DFT results

Crystal; Symmetry; expt.; Method; Volume [Å³ per atom]
SrMn4O5; C2; -; r2SCAN+U; 14.4
FeMoCl6; R-3; -; r2SCAN+U+rVV10; 21.6
Hf6Pd3Au4Sn7; R3; -; r²SCAN; 22.6
RbMnWBr6; Pmma; -; r2SCAN+U+rVV10; 34.0
C40 MoSi2; -; MoSi2 (I4/mmm): volume 13.42 Å³/atom (diffraction); GGA-PBE; 13.5
VFeBe4; P-3m1; -; r²SCAN; 9.2
double perovskite La2ZnTiO6; -; volume 12.33 Å³/atom (diffraction); r²SCAN; 12.4
quadruple perovskite Cu3Mn4ThO12; -; volume 9.96 Å³/atom (diffraction); r2SCAN+U; 10.0
Mg2OsH6; Fm-3m; -; r²SCAN; 8.2
Na2CdO2; P21/c; -; r²SCAN; 14.7
gamma-LiBO2; -; LiBO2 (P21/c): volume 9.26 Å³/atom (diffraction); rev-vdW-DF2; 7.2
CaPtCd2; Cmcm; -; r²SCAN; 22.2
RaHfF6; R-3; -; r2SCAN+rVV10; 15.2
BaHgO2; P63/mmc; BaHgO2 (P6322): volume 20.59 Å³/atom (diffraction); r²SCAN; 23.1
LiTlS2; I-42d; -; GGA-PBE; 24.4
PbCrO(BO3); Pnma; volume 12.00 Å³/atom (diffraction); r2SCAN+U; 12.2
K2LaNpO6; I4/m; -; HSE06; 16.6
RuV2Cl6; R-3; -; r2SCAN+rVV10; 20.6
AgCuO2; P63/mmc; AgCuO2 (R-3m): volume 12.39 Å³/atom (diffraction); r²SCAN; 11.7
LuCuSn; P63mc; -; GGA-PBE; 20.9
Rb3PS4; Pnma; -; HSEsol; 29.1
W2MnB2; P4/mbm; volume 10.58 Å³/atom (diffraction); r²SCAN; 10.6
BaOs4Sb12; Im-3; -; r2SCAN+rVV10; 24.2
In6TeO12; R-3; -; HSE06; 12.3